AlB2-type TiB2 in P6/mmm, +2% biaxial strain in the (0001) plane; DFT-PBEsol (remark: doubtful); room-temperature resistivity: 7.1 μΩ-cm; vs measured: unstrained TiB2 (P6/mmm): resistivity 7 μΩ cm
rock-salt HfC; DFT-PBEsol (remark: doubtful); room-temperature resistivity: 13.4 μΩ-cm; vs measured: resistivity 37 μΩ cm (295 K, handbook value)
hexagonal MgB2, -2.4% biaxial strain in the (11-20) plane; DFT-PBEsol (remark: doubtful); room-temperature resistivity: 4.8 μΩ-cm; vs measured: unstrained MgB2 (AlB2 type, P6/mmm): resistivity 10 μΩ cm (300 K, clean sample)
HfZr3N4 in P-6m2; DFT-PBEsol; room-temperature resistivity: 14.4 μΩ-cm
NbW7 in Im-3m, #229; DFT-PBEsol; room-temperature resistivity: 4.3 μΩ-cm
PdCuSn2 in P-3m1, #164; DFT-PBEsol; room-temperature resistivity: 8.5 μΩ-cm
gamma-MoC in P-6m2, #187; DFT-r2SCAN; room-temperature resistivity: 8.5 μΩ-cm; vs measured: MoC (hexagonal): resistivity 50 μΩ cm
bct In, at 0.5 GPa; DFT-r2SCAN; room-temperature resistivity: 9.5 μΩ-cm; vs measured: In (face-centered tetragonal, I4/mmm) at ambient pressure: resistivity 8.37 μΩ cm (273 K)